DFT results

When triclinic Ag16Cu8IrP7Se32 (P1, No. 1) is calculated with r2SCAN, the average volume per atom is 23.0 A^3/atom.
When CsCu3S2 (C2/m) is calculated with DD-RSH-CAM with spin-orbit coupling, the offset of the lowest direct gap above the band gap calculated with DD-RSH-CAM is 0.01 eV.
We ran r2SCAN+rVV10 on half-Heusler LiGaSn (F-43m) and found that its magnetization M is 0.00 μ_B/atom.
When monoclinic InAs2Se6 (C2/c, No. 15) is calculated with r2SCAN, the average volume per atom is 33.0 A^3/atom.
We ran r2SCAN on cubic Al4GeS4 (Pa-3, No. 205) and found that its formation energy is -0.97 eV atom⁻¹.
When tetragonal NiRhAl2 (P4/mmm, No. 123) is calculated with r2SCAN, the incompressibility is 194 GPa.
We ran r2SCAN+rVV10 on the tetragonal Mg2HgZnS4 (102) surface (I-42m, No. 121) and found that its surface energy γ is 0.64 J m⁻².
When orthorhombic Ge3Se4 (P212121, No. 19) is calculated with r2SCAN+rVV10, the formation energy is -0.18 eV atom⁻¹.
We ran r2SCAN+U+rVV10 on CuCrO2 (R-3m) and found that its incompressibility is 174 GPa. When CuCrO2 (R-3m) is measured, the bulk modulus is 156.7 GPa (powder, high-pressure X-ray diffraction).
When triclinic Hg15Cd16IrO16Se16 (P1, No. 1) is calculated with r2SCAN, the magnetization M is 0.00 μ_B/atom.
When FeAsS (P21/c) is calculated with r2SCANh, the theoretical bandgap is 1.38 eV. Measurements on FeAsS (P21/c) find a band gap of 0.78 eV.
When InAsTe3 (C2/m) (elements: metals) is calculated with r2SCAN, the minimum anti-site pair energy is 0.43 eV.
We ran HSE06 on orthorhombic LaGaOSe2 (Pca21, No. 29) and found that its theoretical bandgap is 2.61 eV.
When monoclinic Mn5Ga2Si (C2/m, No. 12) is calculated with r2SCAN, the density is 7.12 g/cc, the E_compound − E_competing phases is 81 meV per atom, the cohesive energy is 3.49 eV atom⁻¹ and the DOS(E_F) is 0.41 per eV per atom.
We ran r2SCAN on a neutral vacancy on the Ta sublattice (VTa) in orthorhombic TaFeSi2 (Immm, No. 71) (Ta-rich conditions) and found that its defect formation enthalpy ΔH_f is 2.34 eV.
When orthorhombic TlGeS2 (Pnma, No. 62) is calculated with r2SCAN, the magnetization M is 0.00 μ_B/atom.
When trigonal SrAlGeH (P3m1, No. 156) is calculated with r2SCAN+rVV10, the theoretical bandgap is 0.99 eV.
When rhombohedral Pb4SnTeS4 (R3m, No. 160) is calculated with HSE06+D3, the theoretical bandgap is 0.45 eV.
We ran r2SCAN on triclinic Zn18IrW17N36 (P1, No. 1) (remark: the magnetic order is undecided) and found that its maximum on-site magnetic moment is 0.14 μB and its net magnetization is 0.02 T.
When tetragonal LaSbOTe2 (P4/nmm, No. 129) is calculated with HSE06, the theoretical bandgap is 0.06 eV.
We ran r2SCAN on monoclinic Sr2Pd6As (C2/m, No. 12) and found that its formation energy is -0.60 eV atom⁻¹.
We ran r2SCAN on triclinic FeSc8V7O32 (P1, No. 1) and found that its formation energy is -2.99 eV atom⁻¹.
When cubic Pa2Os6B (Fm-3m, No. 225) is calculated with r2SCAN+rVV10, the elastic shear modulus is 133 GPa and the Young's modulus is 347 GPa.
We ran r2SCAN+D4 on BiSb3Te3 (R-3m) and found that its density is 6.84 g/cc, its E_compound − E_competing phases is 8 meV per atom and its DOS(E_F) is 0.03 per eV per atom.
We ran r2SCAN on scheelite cerium orthoniobate and found that its average volume per atom is 13.8 A^3/atom. As measured, CeNbO4 (C2/c) has a volume of 13.54 Å³/atom (100 K, diffraction).
When rhombohedral Mn4Co5Ga (R-3m, No. 166) is calculated with r2SCAN, the average formation energy E_f for a vacancy set is 1.19 eV.
We ran r2SCAN+rVV10 on the monoclinic Mg2Cd2TeSe3 (101) surface (C2, No. 5) and found that its ionization potential is 6.13 eV.
When Nb5Se2S2 (C2/m) is calculated with r2SCAN, the average volume per atom is 18.0 A^3/atom.
When monoclinic CuTaO3 (C2/m, No. 12) is calculated with r2SCAN+U, the magnetization M is 0.00 μ_B/atom.
When the tetragonal LiGaSnSe4 (100) surface (I-4, No. 82) is calculated with r2SCAN+rVV10, the ionization potential is 6.01 eV.
When the orthorhombic MgZr8 (041) surface (Cmcm, No. 63) is calculated with PBEsol, the surface energy γ is 1.75 J m⁻².
We ran HSE06 on CuMg2GaS4 (I-42m) and found that its theoretical bandgap is 2.97 eV.